With r2SCAN+U, we obtain for trigonal F$_6$MgMnSn in P312, No. 149 a Mn-site μ$_{spin}$ magnitude (incl. SOC) of 4.26 μB and a net spin magnetic moment including spin–orbit interaction of 5.00 μB per formula unit.
With r2SCAN+rVV10, we obtain for K2AgVS4 in Fddd an average K Bader charge of 0.84 e, an average Ag Bader charge of 0.35 e, an average V Bader charge of 1.57 e and an average S Bader charge of -0.90 e.
With DFT-r2SCAN, we obtain for dhcp Pd in P63/mmc a G-modulus of 56.3 GPa, a Young's modulus of elasticity of 153 GPa, a Poisson ratio of 0.36, a density of 11.8 g/cm³, a K of 184 GPa and a universal elastic anisotropy (A$_U$) of 0.36. As measured, Pd (Fm-3m) has a Young's modulus of 117 GPa (99.5% purity), a Poisson's ratio of 0.39 (polycrystal, 295 K), a density of 12.02 g/cm³ (at STP) and a bulk modulus of 180.8 GPa (300 K). As measured, Pd (fcc, Fm-3m) has a shear modulus of 44 GPa.
With DFT-r2SCAN, we obtain for Ca4AgIn12 in Im-3m a C$_{abs}$/V of a small sphere in water (400–700 nm) of 14 μm²/μm³ and a C$_{abs}$/V of a small sphere in water (700–1350 nm) of 2.3 μm²/μm³.
Calculations on tetragonal P$_2$RhRuSr in I$\bar{4}$m2, No. 119 with DFT-r2SCAN yield an average atomic basin volume of strontium from Bader analysis of 18.8 Å3, an average atomic basin volume of ruthenium from Bader analysis of 17.0 Å3, an average atomic basin volume of rhodium from Bader analysis of 17.1 Å3 and an average atomic basin volume of phosphorus from Bader analysis of 20.0 Å3.
Calculations on CsEuMnO3 in Cmcm with r2SCAN+U yield a net spin moment of 0.0 μB per atom.
Calculations on ordered C2NSBr0.5Cl0.5 in Pnma with r2SCAN with spin–orbit coupling yield a valence-band spin-splitting energy of 0.00 meV, a coefficient α of the SOC-induced valence-band spin splitting of 0.00 eV Å, an energy separation of the spin-split conduction bands of 0.00 meV and a CB spin-splitting coefficient α of 0.00 eV Å.
Calculations on La3CdAlS7 in P63 with DFT-r2SCAN yield a per-atom electron population of the occupied La(5d) states of 1.7, a per-atom electron population of the occupied La(4f) states of 0.2, a DOS-weighted average of E − E$_{VBM}$ over occupied La 4f states of -1.30 eV, a per-atom electron population of the occupied Cd(4d) states of 10, a DOS-weighted average of E − E$_{VBM}$ over occupied Cd 4d states of -7.89 eV and a per-atom electron population of the occupied Al(3p) states of 1.6.
With r2SCAN shifted to the HSE06 gap, we obtain for orthorhombic AmB$_4$O$_7$ in Pmn2$_1$, No. 31 a direct absorption onset at α = 1 μm⁻¹ of 3.90 eV, a calculated absorption onset relative to the band gap of 0.15 eV, a direct absorption onset at α = 10 μm⁻¹ of 4.42 eV, a direct optical absorption coefficient α at λ = 589 nm of 0.00 per μm and a theoretical maximum power conversion efficiency of a 0.5 μm thick solar cell from direct absorption of 0.1 %.
With DFT-r2SCAN, we obtain for orthorhombic B$_6$Cr$_2$Mg in Immm, No. 71 a PDOS(E$_F$) of chromium 3d orbitals per eV per atom of Cr of 1.12 and a PDOS(E$_F$) of boron 2p orbitals per eV per atom of B of 0.15.
Calculations on monoclinic C$_{28}$H$_{22}$CuF$_{12}$N$_8$OP$_2$ in C2, No. 5 with r2SCAN+rVV10 yield a net spin moment of 0.0 μB per atom.
With r2SCAN+U, we obtain for orthorhombic Cl$_{11}$Nb$_3$RbV in Pnma, No. 62 a m$_e$* (DOS) of 8.2 m₀, a N$_C$ (300 K) of 5.9e+20 per cm³, an energy offset of the next same-spin conduction band of 0.00 eV, a valence-band hole effective mass of 41 m₀, a valence band DOS mass of 8.4 m₀ and a valence-band effective DOS at 300 K of 6.1e+20 per cm³.
Calculations on C36 TaZn2 in P63/mmc with DFT-r2SCAN yield a Re ε$_r$ at 633 nm wavelength of -1.7 and an imaginary part of the dielectric function at 633 nm of 18.
With DFT-r2SCAN, we obtain for orthorhombic AlCuLa$_2$Se$_5$ in Cmc2$_1$, No. 36 an average La Bader charge of 1.83 e, an average Cu Bader charge of 0.32 e, an average Al Bader charge of 2.21 e and an average Se Bader charge of -1.24 e.
With r2SCAN+rVV10, we obtain for triclinic C$_{18}$H$_{20}$N$_2$NiO$_4$ in P$\bar{1}$, No. 2 a ΔE$_f$ of -0.2 eV per atom.
With r2SCAN+rVV10, we obtain for tetragonal LaSbY in P4/nmm, No. 129 (remark: metallic, and in good metals electrons carry most of the heat) a bulk/shear modulus ratio of 1.95, a longitudinal acoustic velocity of 4.06 km/s, a transverse wave speed c$_T$ of 2.24 km/s, a mean sound velocity v$_m$ of 2.49 km/s, a Debye characteristic temperature of 236 K and a minimum lattice thermal conductivity of 0.48 W/mK.
With DFT-r2SCAN, we obtain for Li2SrMgCl6 in R3 a calculated minimum direct energy gap of 6.31 eV.
Calculations on monoclinic C$_5$HN$_7$ in P2$_1$/c, No. 14 with r2SCAN+rVV10 yield a per-atom electron population of the occupied C(2p) states of 2.1, a DOS-weighted average of E − E$_{VBM}$ over occupied C 2p states of -5.17 eV, a per-atom electron population of the occupied H(1s) states of 0.5, a DOS-weighted average of E − E$_{VBM}$ over occupied H 1s states of -8.97 eV, a per-atom electron population of the occupied N(2p) states of 3.2 and a DOS-weighted average of E − E$_{VBM}$ over occupied N 2p states of -4.54 eV.
With DFT-r2SCAN, we obtain for cubic CuZn$_2$Zr in F$\bar{4}$3m, No. 216 a V/N of 15 Å³/atom.
Calculations on orthorhombic B$_4$FeLu in Pbam, No. 55 with DFT-r2SCAN yield a closest B–B contact distance of 1.70 Å, a Fe–B nearest-neighbor distance of 2.20 Å and a Lu–B nearest-neighbor distance of 2.53 Å.
Calculations on rhombohedral Fe$_3$NbNi$_2$O$_{24}$P$_6$ in R3, No. 146 with r2SCAN+U yield an electric field gradient V$_{zz}$ at Nb of -0.90 ×10²¹ V/m², a (V$_{xx}$ − V$_{yy}$)/V$_{zz}$ at the Nb site of 0.00, an absolute value of eQV_zz/h at the niobium nucleus of 6.94 MHz and a Nb NQR frequency ν$_{NQR}$ (highest line) of 1.16 MHz.
With r2SCAN+U, we obtain for cubic AlMnO$_6$Sr$_2$ in Fm$\bar{3}$m, No. 225 a plasma energy ħω_p of 2.38 eV, a square root of the mean-square Fermi velocity of 3.27 ×10⁵ m/s, a resistivity–mean free path product (ρλ) of 29.1 ×10⁻¹⁶ Ω m² and a transport spin polarization P$_t$ of -100 %.
Calculations on monoclinic CaF$_{12}$Nb$_2$ in C2, No. 5 with r2SCAN+rVV10 yield an electron effective mass at 3° from the c axis of 13 m₀.
Calculations on monoclinic Br$_6$CoSn in C2/c, No. 15 with r2SCAN+U+rVV10 yield an electron effective mass m* (in-plane) of 2.0 m₀, a m$_e$* (DOS) of 4.7 m₀, a N$_C$ (300 K) of 2.6e+20 per cm³, an energy offset of the next same-spin conduction band of 0.09 eV, a valence-band hole effective mass of 4.2 m₀ and an in-plane hole effective mass m*$_h$,∥ of 2.9 m₀.